formula	space group	case	measured	method	remark	result
Cu2GeO4Zn	P2/c	-	-	r2SCAN	-	crystal density 6.19 g/cm^3; decomposition energy (negative if stable) 20 meV/atom; cohesive energy of the solid 4.34 eV per atom
GeTeO5	P21/c	-	-	r2SCAN+rVV10	-	crystal density 6.46 g/cm^3; decomposition energy (negative if stable) 105 meV/atom; cohesive energy of the solid 4.26 eV per atom
SrY2Te4	P2/m	-	-	HSE06	-	calculated Eg^dir 1.33 eV; bandgap calculated with spin–orbit coupling (SOC) 1.04 eV
H2InRh2	I4/mmm	-	-	r2SCAN+rVV10	-	formation energy per atom -0.23 eV per atom
RbCu2VS4	Ama2	start: r²SCAN	band gap 1.45 eV (optical measurement)	G0W0@r2SCAN	-	lowest direct r2SCAN+G0W0 bandgap 2.09 eV; smallest vertical gap minus band gap by single-shot GW on r2SCAN orbitals 0.07 eV
CuMg2MnNi2	Cmcm	-	-	r2SCAN	-	rigidity modulus 54 GPa; modulus of elasticity 140 GPa
Ba9K5Na13O18	P31m	-	-	r2SCAN+rVV10	-	crystal density 4.16 g/cm^3; decomposition energy (negative if stable) 23 meV/atom; cohesive energy of the solid 3.93 eV per atom
BaLa2GeSe2	Pmma	-	-	r2SCAN+rVV10	-	mean atomic volume 31.5 Å³/atom
CsNb3Sn5	P6/mmm	-	-	HSE06	-	calculated electronic band gap 0.00 eV
HgCd4S5	R3m	-	-	HSE06+D3	-	total magnetic moment per atom 0.00 μB/atom
SrCa5Cd2O8	Cmmm	(010) surface	-	r2SCAN	-	surface energy γ 0.75 J/m2
CoOsP	Pnma	-	-	r2SCAN	the magnetic order is undecided	largest local moment 1.76 μ_B; saturation magnetization 0.00 T; absolute DOS spin polarization at EF 0.00 %; E(lowest non-FM order) − E(FM) -1.5 meV per magnetic atom
Al18Au17BrS36	P-6m2	-	-	B3LYP	-	calculated electronic band gap 3.23 eV
calcium thorium phosphate	Pnma	-	-	HSE06	-	calculated electronic band gap 7.21 eV
KMoN2	C2/c	-	-	r2SCAN+rVV10	-	rigidity modulus 22 GPa; modulus of elasticity 57 GPa
BaNd2O5Pd	P4/mbm	-	-	r2SCAN+rVV10	-	incompressibility 138 GPa